DFT results

| Compound | Space group | System | Functional | Remark | Maximum zone-center phonon frequency (no LO-TO splitting) [cm^-1] | experimental value |
|---|---|---|---|---|---|---|
| CaPtAs2O8 | C2/m | - | r²SCAN | without LO-TO splitting | 941 | - |
| AgCuSnTe4Zn | I-4, #82 | - | PET-MAD-S 1.6 (machine-learned potential) | without LO-TO splitting | 187 | - |
| Al4As3P | Amm2, #38 | - | r²SCAN | without LO-TO splitting | 404 | - |
| CTaTi3 | Pm-3m, #221 | - | LDA+U | without LO-TO splitting | 640 | - |
| NiO6Zn5 | C2/m, #12 | - | PBEsol | without LO-TO splitting | 499 | - |
| AuInNiPd | Pmmm, #47 | -3% biaxial strain in the (001) plane | r²SCAN | without LO-TO splitting | 218 | - |
| CuAuZnGeSe4 | I-4 | - | r²SCAN | without LO-TO splitting | 244 | - |
| Cd2HgMgSeTe3 | Cm, #8 | - | r²SCAN | without LO-TO splitting | 267 | - |
| AlIn3P3Sb | R3m, #160 | +1.12% shear strain between [0001] and [11-20] | PET-OMat-S (machine-learned potential) | without LO-TO splitting | 337 | - |
| B2CNiRhY | I-4m2, #119 | - | SevenNet-l3i5 (machine-learned potential) | without LO-TO splitting | 1184 | - |
| ZrO2 (zirconium oxide) | P4_2/nmc, #137 | +1% biaxial strain in the (100) plane | PBEsol | without LO-TO splitting | 637 | unstrained ZrO2 (tetragonal, P42/nmc): highest zone-centre phonon = 648 cm⁻¹ (powder, Raman spectroscopy) |
| PtV | P4/mmm, #123 | +4.5% biaxial strain in the (100) plane, other dimensions held | HSE12s | without LO-TO splitting | 185 | - |